DFT results

compound & symmetry & case & theory & remark & result & experiment \\
\hline
Ga$_{2}$SeS & - & Bi-on-Se substitution in a sheet, 1 out of 8 & PBEsol & doubtful: the moment doesn't fit the electron count, so bands are partly filled on this k-mesh & total spin magnetic moment of the cell 0.555 μ_B; maximum site-projected spin moment 0.121 μ_B & - \\
Ti$_{2}$Nb$_{4}$CN$_{5}$ & P1 & B-on-N substitution (site 1 of 5), 1 out of 15 & HSE06 & - & electronic DOS in a window of about ±0.4 eV centered on the Fermi energy 0.321 states/eV per atom & - \\
CeAg2In Heusler compound & - & - & PBEsol & - & average volume per atom 21.4 Å³ per atom & volume = 22.45 Å³/atom (diffraction) \\
Ti$_{3}$Sn$_{2}$N$_{5}$ & C2/m & (100) facet, 15.0 Å thick film & r²SCAN & - & electronic DOS in a window of about ±0.2 eV centered on the Fermi energy 0.186 states/eV per atom & - \\
W$_{2}$SSe$_{2}$Te & P3m1 & neutral antisite Se on the W sublattice (next to 3 S and 3 Se), 24-atom supercell & optB88-vdW & - & computed largest eigenvalue gap in the neighborhood of the Fermi level 0.306 eV & - \\
rutile PbO$_{2}$ & - & (100) facet, 12.5 Å thick film & LDA & - & valence band maximum below the vacuum level 7.88 eV & - \\
InAlAsSb & Pm & neutral Sb vacancy (next to 2 Al and 2 In), 24-atom cell & HSE06 & - & computed energy gap between occupied and unoccupied states 0.000 eV & - \\
HfPd$_{5}$Al & P4/mmm & Ti-on-Hf substitution, dopant: Ti, 25% & optB88-vdW & - & electronic DOS in a window of about ±0.4 eV centered on the Fermi energy 0.216 states/eV per atom & - \\
Ca$_{2}$PtAu & Amm2 & - & r²SCAN & - & average volume per atom 23.9 Å³ per atom & - \\
Cu$_{2}$I$_{3}$ & Cc & (010) facet, 18.4 Å thick film & r²SCAN & - & surface energy 0.15 J/m^2 & - \\
Zr4NiZn3 & P4/mmm & (110) surface, 9.2 Å film & PBEsol & - & electronic DOS in a window of about ±0.2 eV centered on the Fermi energy 1.092 states/eV per atom & - \\
TlCdFBr$_{2}$ & P2$_{1}$/m & freestanding sheet, 2L & r²SCAN+rVV10 & - & computed band gap 3.70 eV & - \\
NaCuF3 & Pnma & (001) surface, 10.7 Å film & r²SCAN+D4 & - & valence band maximum below the vacuum level 6.46 eV & - \\
HfNiGa & P-62m & (10-10) surface, 5.9 Å film & PET-MAD-S 1.6 (machine-learned potential) & - & surface energy 2.41 J/m^2 & - \\
Mg$_{2}$AuAg & Fm$\bar{3}$m & (110) facet, 13.8 Å thick film & r²SCAN & - & WF 4.08 eV & - \\
HfZrS$_{2}$Se$_{2}$ & C2/m & freestanding sheet, number of layers: 1 & rVV10 & - & cleaving energy 0.37 J/m^2 & - \\
Pb$_{8}$S$_{3}$SeTe$_{4}$ & R$\bar{3}$m & Li-on-Pb substitution (next to 2 S, 1 Se and 3 Te), 1 out of 16 & r²SCAN & - & computed largest eigenvalue gap in the neighborhood of the Fermi level 0.782 eV; computed energy gap between occupied and unoccupied states 0.000 eV & - \\
Mg$_{2}$CdSe$_{3}$ & Cc & I-on-Se substitution (site 2 of 3), 1 out of 18 & WC & doubtful: it includes the strain energy of another functional's geometry & ΔE$_{sub}$ 1.62 eV & - \\
ilmenite NiTiO3 & R-3 & Cu substituting for Ni, 25% Cu & TM & not the ground state & total spin magnetic moment of the cell 7 μ_B; maximum site-projected spin moment 1.610 μ_B & - \\
ScPtGa & P$\bar{6}$m2 & Nb-on-Sc substitution, 1 out of 12 & r²SCAN & doubtful: the cells may differ in a second way, such as a distortion that only some of them made, so their differences needn't come from the stated change & ΔE$_{sub}$ 1.29 eV & - \\
Sr$_{3}$Bi$_{2}$ & P$\bar{3}$m1 & As-on-Bi substitution, 1 out of 12 & r²SCAN0 & - & computed largest eigenvalue gap in the neighborhood of the Fermi level 1.690 eV; computed energy gap between occupied and unoccupied states 1.690 eV & - \\
Ta$_{3}$Ru & P4/mmm & Fe-on-Ru substitution, 1 out of 8 & r²SCAN & - & electronic DOS in a window of about ±0.4 eV centered on the Fermi energy 0.506 states/eV per atom; spin polarisation near the Fermi level 6.78 %; total spin magnetic moment of the cell 1.044 μ_B; maximum site-projected spin moment 1.884 μ_B & - \\
V$_{4}$Cr$_{5}$ & I4/mmm & - & r²SCAN & - & average volume per atom 12.1 Å³ per atom & - \\
Ir & - & (0001) film, about 13 Å thick & r²SCAN & - & electronic DOS in a window of about ±0.2 eV centered on the Fermi energy 1.190 states/eV per atom & - \\